We ran PBEsol on Al2AsSb (P3m1) and found that its bulk modulus B is 61 GPa. When In2GaAl2N5 (R3m) is calculated with PET-MAD-S 1.6 (machine-learned potential), the bulk modulus B is 172 GPa. When CuCoAl2 (Fm-3m) is calculated with PET-OMat-S (machine-learned potential), the bulk modulus B is 145 GPa. We ran PET-OMAD-S (machine-learned potential) on ordered AlP0.125As0.875 (Pm) and found that its bulk modulus B is 69 GPa. We ran LDA on Cs2Sc2SO3 (R-3m) and found that its bulk modulus B is 55 GPa. We ran PET-MAD-S 1.6 (machine-learned potential) on YSc4N5 (I4/m) and found that its bulk modulus B is 180 GPa. We ran MACE-MPA-0 (machine-learned potential) on MoW2NbC4 (Pmm2) and found that its bulk modulus B is 409 GPa. We ran MACE-MPA-0 (machine-learned potential) on TaMoN2 (P-3m1) and found that its bulk modulus B is 378 GPa. When Mg6InSn (P4/mmm) is calculated with SevenNet-0 (machine-learned potential), the bulk modulus B is 38 GPa. We ran MACE-MPA-0 (machine-learned potential) on Ge2SnC3 (P3m1) and found that its bulk modulus B is 137 GPa. We ran MACE-MPA-0 (machine-learned potential) on Mn2Rh2SbIn3 (Pm) and found that its bulk modulus B is 85 GPa. We ran PBEsol on BeO (F-43m) and found that its bulk modulus B is 217 GPa. In experiments on BeO (P63mc), the bulk modulus is 240 GPa. We ran PBE on ordered Si0.5Ge0.5 (P63mc) (input structure in space group P63mc) and found that its bulk modulus B is 75 GPa. We ran MACE-MPA-0+D3(BJ) (machine-learned potential) on ordered Mg0.2Zn0.8Te (R3m) and found that its bulk modulus B is 50 GPa. We ran PBE on GaP (R-3m) and found that its bulk modulus B is 66 GPa. Experiment gives GaP (F-43m) a bulk modulus of 88.7 GPa. We ran PET-MAD-S 1.6+D3(BJ) (machine-learned potential) on Hf2ZrS3Se3 (P3m1) and found that its bulk modulus B is 33 GPa.